First-principles data

barium telluride (BaTe3) (P-421m) was studied in PET-OMat-S (machine-learned potential), where its volume per atom equals 35.8 Å³ per atom.
Within DFT-PBE, AlSb (R-3m) is found to have a volume per atom of 23.3 Å³ per atom. In the lab, AlSb (F-43m) shows a volume of 28.86 Å³/atom (diffraction).
zirconium titanium oxide (ZrTiO4) (Pc) (+0.75% uniaxial strain along [100]) was studied in PET-MAD-S 1.6+D3(BJ) (machine-learned potential), where its volume per atom equals 10.9 Å³ per atom.
Within DFT (LDA), ReSSe (R3m) is found to have a volume per atom of 17.6 Å³ per atom.
Within DFT-PBEsol, magnesium cadmium zinc selenide (Mg2CdZnSe4) (P4/mmm) is found to have a volume per atom of 20.4 Å³ per atom.
SiGe (Pmc21) was studied in MACE-MPA-0 (machine-learned potential), where its volume per atom equals 21.7 Å³ per atom.
Within PBE+D3(BJ), BiSb3Te6 (Cm) (-2.4% biaxial strain in the (100) plane) is found to have a volume per atom of 31.3 Å³ per atom.
Within WC, alpha-CaF2 (+2% biaxial strain in the (001) plane) is found to have a volume per atom of 13.7 Å³ per atom. When unstrained CaF2 (Fm-3m) is measured, the volume is 13.58 Å³/atom (diffraction).
Within DFT-r2SCAN, Rb2ZnPtCl6 (P-3m1) is found to have a volume per atom of 25.8 Å³ per atom.
Mo4S3Se3Te2 (P3m1) (+0.8% biaxial strain in the (0001) plane) was studied in PET-OMat-S+D3(BJ) (machine-learned potential), where its volume per atom equals 20.1 Å³ per atom.
Within PBE+U, BaSr2Mn2O7 (I4/mmm) is found to have a volume per atom of 13.2 Å³ per atom.
W6ZnSiSe6 (P-6) (at 6 GPa) was studied in GFN1-xTB (tight binding), where its volume per atom equals 17.9 Å³ per atom.
LiOsO3 (R-3c) was studied in DFT-PBEsol, where its volume per atom equals 9.8 Å³ per atom.
Within DFT-PBEsol, rutile-type WO2 is found to have a volume per atom of 10.9 Å³ per atom. When WO2 (P21/c) is measured, the volume is 11.09 Å³/atom (diffraction).
Within GFN1-xTB (tight binding), wurtzite GaN (at 12 GPa) is found to have a volume per atom of 11.7 Å³ per atom. In experiments on GaN (P63mc) at ambient pressure, the volume is 11.52 Å³/atom (diffraction).
Within PET-OMat-S (machine-learned potential), Cs2AgSbCl6 double perovskite is found to have a volume per atom of 31.8 Å³ per atom. As measured, Cs2AgSbCl6 (Fm-3m) has a volume of 30.32 Å³/atom (213 K, diffraction).
Mo2Cr2CN3 (P3m1) (+1% biaxial strain in the (10-10) plane) was studied in PET-OMat-S (machine-learned potential), where its volume per atom equals 9.4 Å³ per atom.
Cd3PSb (Pmm2) (-1% biaxial strain in the (001) plane) was studied in PET-OMat-S (machine-learned potential), where its volume per atom equals 27.7 Å³ per atom.
Within MACE-MPA-0+D3(BJ) (machine-learned potential), WMo3Se3S3Te2 (Pm) (+1.5% biaxial strain in the (001) plane) is found to have a volume per atom of 21.1 Å³ per atom.
K2AuPCl6 (Fm-3m) was studied in PET-OMat-S (machine-learned potential), where its volume per atom equals 26.4 Å³ per atom.
CdMgSSe (P3m1) was studied in DFT-PBEsol, where its volume per atom equals 25.4 Å³ per atom.
Within DFT-r2SCAN, spinel MnCr2S4 (remark: not the ground state) is found to have a volume per atom of 18.6 Å³ per atom. Experimentally, MnCr2S4 (Fd-3m) has a volume of 18.45 Å³/atom (diffraction).
the Al-Cu compound Al2Cu (P-3m1) (+1.5% uniaxial strain along [1-100]) was studied in EAM (force field) (remark: doubtful: it relaxed to a cell whose proportions differ from the given one's by over 8%), where its volume per atom equals 13.9 Å³ per atom. As measured, unstrained Al2Cu (I4/mcm) has a volume of 14.96 Å³/atom (diffraction).
Within DFT-r2SCAN, Hf2TiCN2 (Imm2) (+2.25% biaxial strain in the (001) plane) is found to have a volume per atom of 11.6 Å³ per atom.
Within DFT-PBEsol, Na3Ag3O2I2 (P-4m2) (+2% biaxial strain in the (001) plane) is found to have a volume per atom of 19.7 Å³ per atom.
Within DFT-PBE, Sc7GaN8 (C2/m) is found to have a volume per atom of 11.3 Å³ per atom.
Within r²SCAN+rVV10, WSTe (R3m) is found to have a volume per atom of 21.5 Å³ per atom.
indium gallium arsenide (InGaAs2) (Cm) was studied in DFT (LDA), where its volume per atom equals 24.8 Å³ per atom.
PbGeP2 (R3m) was studied in optB86b-vdW, where its volume per atom equals 27.9 Å³ per atom.
Within GFN1-xTB (tight binding), indium gallium nitride (InGa3N4) (P3m1) (-1.6% uniaxial strain along [0001]) is found to have a volume per atom of 13.8 Å³ per atom.
Within PBE+U, sodium chromium silver oxide (NaCr6Ag2O12) (P-3) is found to have a volume per atom of 10.8 Å³ per atom.
Within WC, B1 ScS is found to have a volume per atom of 17.1 Å³ per atom. Experimentally, it has a volume of 17.23 Å³/atom (diffraction).